Within PBE, Co<sub>3</sub>BeB<sub>4</sub> (Pm, #6) is found to have a mean atomic volume of 7.6 Å3/atom.
Within vdW-DF3-opt2, LiDyS2 (P63/mmc) is found to have a ρ<sub>calc</sub> of 4.68 g/cc and a ΔE vs. competing phases of 57 meV atom⁻¹.
Ti3VS4 (P-3m1) was studied in r2SCAN+D4, where its E<sub>form</sub> equals -1.53 eV/atom.
Within r2SCAN+rVV10, HgCdSe<sub>2</sub> (P3<sub>2</sub>21, #154) is found to have a total magnetic moment per atom of 0.00 μB per atom.
Experimentally, AgAsSe2 (R-3m) has a volume of 22.54 Å³/atom (diffraction). AgAsSe<sub>2</sub> (Cc, #9) was studied in r²SCAN, where its mean atomic volume equals 23.8 Å3/atom.
KOs(PO<sub>4</sub>)<sub>2</sub> (C2/m, #12) was studied in r²SCAN, where its ρ<sub>calc</sub> equals 4.13 g/cc and its cohesive energy equals 5.21 eV/atom.
Within HSE06, CsRbI<sub>2</sub> (R-3m, #166) is found to have an E<sub>form</sub> of -1.67 eV/atom.
Ca<sub>5</sub>B<sub>3</sub>C<sub>3</sub>N<sub>3</sub> (R3m, #160) was studied in r2SCAN+rVV10, where its largest atomic magnetic moment equals 0.16 μB, its saturation magnetisation μ_0M_s equals 0.11 T, its abs((N_↑ − N_↓)/(N_↑ + N_↓)) at E<sub>F</sub> equals 85 % and its magnetic energy difference ΔE = E<sub>other</sub> − E<sub>FM</sub> (lowest-energy other order) equals 34 meV per magnetic atom.
TiCoSi (Pnma, #62) was studied in r²SCAN, where its ρ<sub>calc</sub> equals 5.80 g/cc, its ΔE vs. competing phases equals -40 meV atom⁻¹, its cohesive energy equals 5.46 eV/atom and its DOS at E<sub>F</sub> equals 0.45 per eV per atom.
LiNdTeS (R-3m, #166) was studied in HSE06 (remark: 4f levels left out), where its calculated min. direct gap equals 2.26 eV and its calculated E<sub>g</sub>^SOC equals 1.39 eV.
As measured, Cs2NaFeCl6 (Fm-3m) has an ordered moment of 3.4 μB (for Fe, 1.5 K, neutron powder diffraction). Within r2SCAN+rVV10, double perovskite Cs2NaFeCl6 (Fm-3m) is found to have a largest atomic magnetic moment of 4.00 μB, a saturation magnetisation μ_0M_s of 0.00 T and a magnetic energy difference ΔE = E<sub>other</sub> − E<sub>FM</sub> (lowest-energy other order) of -7 meV per magnetic atom.
ZrPdAgIn (F-43m) was studied in r²SCAN, where its bulk modulus equals 134 GPa.
Within r2SCAN+rVV10, Na<sub>2</sub>BaSn (P6<sub>3</sub>/mmc, #194) is found to have a ρ<sub>calc</sub> of 3.37 g/cc, a ΔE vs. competing phases of 99 meV atom⁻¹, a cohesive energy of 2.33 eV/atom and a DOS at E<sub>F</sub> of 0.09 per eV per atom.
LiBO2 (P2/c) was studied in r2SCAN+rVV10, where its G equals 35 GPa and its Young's modulus equals 88 GPa.
Cu2FeI4 (I-42m) was studied in r2SCAN+U, where its mean atomic volume equals 31.9 Å3/atom.
Within r2SCAN+rVV10, La4Zn2Sb5As3 (Pmm2) is found to have a total magnetic moment per atom of 0.00 μB per atom.
Within r2SCAN+rVV10, KCuSb<sub>2</sub>TeSe<sub>3</sub> (Cmcm, #63) is found to have a ρ<sub>calc</sub> of 5.43 g/cc, a cohesive energy of 3.09 eV/atom and a DOS at E<sub>F</sub> of 0.037 per eV per atom.
Within rev-vdW-DF2, Tl<sub>2</sub>GeBr<sub>6</sub> (P-3m1, #164) is found to have a total magnetic moment per atom of 0.00 μB per atom.
Measurements on VPt2 (Immm) find a volume of 14.39 Å³/atom (diffraction). MoPt2-type VPt<sub>2</sub> was studied in r²SCAN, where its mean atomic volume equals 14.6 Å3/atom.
YBiTe<sub>3</sub> (R-3m, #166) was studied in a fit to the RPA's screening (on r2SCAN's bands), where its inverse range of the dielectric screening equals 1.15 Å⁻¹.
Cu<sub>2</sub>AlBS<sub>4</sub> (Pc, #7) was studied in r²SCAN, where its calculated E<sub>g</sub> equals 2.39 eV.
Within r²SCAN, YRh<sub>3</sub>Ga<sub>2</sub> (P6/mmm, #191) is found to have a total magnetic moment per atom of 0.00 μB per atom.
Within PBE, half-Heusler MgPdSb is found to have a ρ<sub>calc</sub> of 6.54 g/cc, a ΔE vs. competing phases of -111 meV atom⁻¹, a cohesive energy of 3.25 eV/atom and a DOS at E<sub>F</sub> of 0.43 per eV per atom.
Within PBE, PrIrPtB (P3<sub>2</sub>12, #153) is found to have a mean atomic volume of 17.2 Å3/atom.
Rb2NiFeO4 (I-4) was studied in PBE, where its calculated E<sub>g</sub> equals 0.18 eV.
La<sub>2</sub>SnTe<sub>3</sub> (P4<sub>2</sub>/nmc, #137) was studied in r2SCAN+rVV10, where its ρ<sub>calc</sub> equals 6.83 g/cc, its ΔE vs. competing phases equals 37 meV atom⁻¹ and its cohesive energy equals 4.77 eV/atom.
CsVH<sub>3</sub> (P6<sub>3</sub>/mmc, #194) was studied in r2SCAN+rVV10, where its E<sub>form</sub> equals -0.36 eV/atom.
Within r²SCAN, Ba2YTi3O8 (P4/mmm) is found to have an E<sub>form</sub> of -3.31 eV/atom.
Within PBE, Cr<sub>2</sub>PSe<sub>3</sub>Br<sub>3</sub> (Cc, #9) is found to have an E<sub>form</sub> of -0.53 eV/atom.
Within r²SCAN, FeBeSi (P3<sub>2</sub>12, #153) is found to have a mean atomic volume of 9.6 Å3/atom.
Within r2SCANh, YBiO<sub>2</sub>(TeO<sub>3</sub>) (Cm, #8) is found to have an E<sub>form</sub> of -2.06 eV/atom.
Within r²SCAN, LiCr<sub>2</sub>Be<sub>3</sub> (P6<sub>3</sub>/mmc, #194) is found to have a largest atomic magnetic moment of 3.00 μB, a saturation magnetisation μ_0M_s of 0.00 T, an abs((N_↑ − N_↓)/(N_↑ + N_↓)) at E<sub>F</sub> of 0.0 % and a magnetic energy difference ΔE = E<sub>other</sub> − E<sub>FM</sub> (lowest-energy other order) of -515 meV per magnetic atom.